Calculated properties

## CrV2MoN4 (P-3m1), P-3m1 order with 9% unlike pairs
PBEsol results
D(E) averaged from about 0.4 eV below to about 0.4 eV above EF: 0.459 states/eV per atom
energy measured from that of the P3m1 ordering with an unlike-pair fraction of 9%: -0.981 meV/atom

## HfPd2NiGe2 (P-4m2)
SCAN results
D(E) averaged from about 0.2 eV below to about 0.2 eV above EF: 0.648 states/eV per atom

## Pt2Al3 (P-3m1), +0.75% shear strain between [0001] and [1-100]
HSE06 results
calculated energy gap: 0.00 eV

## Fe3CoPtNi7 (Pmmm), -0.5% biaxial strain in the (001) plane
EAM (force field) results
ΔE vs. the undeformed cell: 0.249 meV/atom
mean in-plane normal stress in the tension-positive convention: -0.722 GPa

## NbMo2Te6 (P-6m2)
HSE06 results
remark: doubtful: it includes the strain energy of another functional's geometry
ΔHf: -0.39 eV atom⁻¹

## SrLaCu2Ge12 (I4/mmm)
r2SCAN results
ΔHf: -0.02 eV atom⁻¹

## Ag2InBS4 (I-4)
HSE06 results
ΔHf: -0.43 eV atom⁻¹

## BeSnPBi (Cc)
vdW-DF2 results
mean atomic volume: 27.2 A^3/atom

## niobium tetratelluride (NbTe4) (P4/mcc), -1.5% biaxial strain in the (100) plane
MACE-MPA-0 (machine-learned potential) results
mean atomic volume: 28.8 A^3/atom
experiment: unstrained NbTe4 (P4/mcc): volume = 28.88 Å³/atom (diffraction)

## antiperovskite Ca3SnO (Pm-3m), at 2 GPa
r2SCAN results
mean atomic volume: 21.8 A^3/atom
experiment: Ca3SnO (Pm-3m) at ambient pressure: volume = 22.59 Å³/atom (diffraction)

## Ta2WS4Te2 (P3m1)
r2SCAN+D3(BJ) results
density: 7.847 g cm⁻³
mean nearest-neighbour distance: 2.555 Å
lattice parameter a: 3.378 Å
cell length c: 19.90 Å
mean bond length between the W site and its 6 nearest neighbours: 2.704 Å

## NiCu4 (P42/m), at 12 GPa
SCAN results
D(E) averaged from about 0.4 eV below to about 0.4 eV above EF: 0.442 states/eV per atom

## MgPtNiIn (F-43m), +2% uniaxial strain along [111]
vdW-DF3-opt2 results
mean atomic volume: 15.8 A^3/atom

## Ag4Fe2Sn2Se7S (Pm)
r2SCAN results
smallest first-neighbour distance of sulfur: 2.320 Å
longest S bond length in the first coordination shell: 2.540 Å

## Ag2Al2S3Te (C2)
HSE06 results
mean atomic volume: 23.5 A^3/atom

## T′-La2CuO4 (I4/mmm), +1.8% shear strain between [001] and [110]
PBEsol results
reflectance R at λ = 589 nm: 9.864 %
refractive index at a wavelength of 589 nm: 1.874
extinction coefficient at 589 nm: 0.237
refractive index at a wavelength of 193 nm: 2.337
extinction coefficient at 193 nm: 1.166